Simulation summary

At the DD-r²SCANH with spin-orbit coupling level, orthorhombic CsTaWO6 (space group Ima2) shows a theoretical bandgap of 5.21 eV. As measured, CsTaWO6 (defect pyrochlore, Fd-3m) has an optical gap of 3.8 eV (powder, undoped). At the r²SCAN+rVV10 level, Cs2AgRhF6 (space group Fm-3m) shows a theoretical bandgap of 1.96 eV. At the HSE06 level, orthorhombic ZrTe4Se (space group Cmcm) shows a theoretical bandgap of 0.18 eV. According to HSE06, monoclinic WSbAsO6 (space group Pc) has a theoretical bandgap of 2.80 eV. According to vdW-DF-cx, orthorhombic Pd2Te (space group Cmcm) has a theoretical bandgap of 0.00 eV. According to r²SCAN, Ni5CuGaTe2 (space group I4mm) has a theoretical bandgap of 0.00 eV. At the PBEsol level, NH4LiCl2 (space group Pna21) shows a theoretical bandgap of 5.35 eV. According to r²SCAN, MgPd5As (space group P4/mmm) has a theoretical bandgap of 0.00 eV. At the HSE06 level, Bi2OS2 (space group P4/nmm) shows a theoretical bandgap of 1.28 eV. As measured, Bi2OS2 (P4/nmm) has a band gap of 0.99 eV (tetragonal layered, CeOBiS2 type, powder, diffuse reflectance). At the HSE06 level, rhombohedral HgUO4 (space group R-3m) shows a theoretical bandgap of 3.17 eV. According to HSE06, NaLi2GaF6 (space group R3) has a theoretical bandgap of 8.98 eV. According to HSE06, rhombohedral barium hexafluorostannate (space group R-3) has a theoretical bandgap of 7.87 eV. At the r²SCAN level, hexagonal YCu2In (space group P63/mmc) shows a theoretical bandgap of 0.00 eV. According to DD-RSH-CAM with spin-orbit coupling, BaSnS2 (space group Cc) has a theoretical bandgap of 2.49 eV. Experiment gives BaSnS2 (monoclinic, P21/c) a band gap of 2.4 eV. At the DD-r²SCANH with spin-orbit coupling level, 2H-molybdenum ditelluride shows a theoretical bandgap of 1.16 eV. When it is measured, the band gap is 1.0 eV (indirect, bulk). At the DD-r²SCANH with spin-orbit coupling level, OsSb2 (space group Pnnm) shows a theoretical bandgap of 0.81 eV. As measured, it has an optical gap of 0.21 eV (at 298 K, by diffuse reflectance). At the HSE06 level, hexagonal thallium(I) orthovanadate (space group P63) shows a theoretical bandgap of 3.41 eV. At the HSE06 level, rhombohedral barium tellurite (space group R3m) shows a theoretical bandgap of 2.58 eV. Experimentally, BaTeO3 (P21/m) has an optical gap of 3.8 eV (from a Tauc plot for direct transitions, at an unstated temperature, by diffuse reflectance, on a powder). At the HSE06 level, wurtzite magnesium selenide shows a theoretical bandgap of 3.69 eV. When MgSe (zinc blende, F-43m) is measured, the band gap is 4.05 eV (300 K). At the HSE06 level, monoclinic Li3ClF6 (space group C2/m) shows a theoretical bandgap of 4.51 eV. At the r²SCAN+rVV10 level, LiSiON (space group Pca21) shows a theoretical bandgap of 6.17 eV. At the HSE06 level, tetragonal BaLa2MgO5 (space group I4/mcm) shows a theoretical bandgap of 4.99 eV. At the r²SCAN+rVV10 level, tetragonal BaCuSbF (space group P4/nmm) shows a theoretical bandgap of 0.00 eV. At the HSE06 level, orthorhombic Hg2ZnCl4 (space group Pnma) shows a theoretical bandgap of 3.18 eV. At the HSE06 level, K2Zn3SiAs4 (space group C222) shows a theoretical bandgap of 0.97 eV. According to HSE06, hexagonal AlTeI (space group P63mc) has a theoretical bandgap of 2.44 eV. At the HSE06 level, rhombohedral MgSn2WO6 (space group R3) shows a theoretical bandgap of 2.02 eV. At the r²SCANh level, cubic LiSr2MnH6 (space group Fm-3m) shows a theoretical bandgap of 2.83 eV. According to HSE06, monoclinic barium azide (space group C2/m) has a theoretical bandgap of 3.84 eV. According to DD-r²SCANH with spin-orbit coupling, hexagonal CaIn2P2 (space group P63/mmc) has a theoretical bandgap of 1.26 eV. At the HSE06 level, trigonal rubidium hexafluorogermanate (space group P-3m1) shows a theoretical bandgap of 8.55 eV. According to GW (G0W0 from r²SCAN), cubic perovskite cesium strontium fluoride has a theoretical bandgap of 10.50 eV.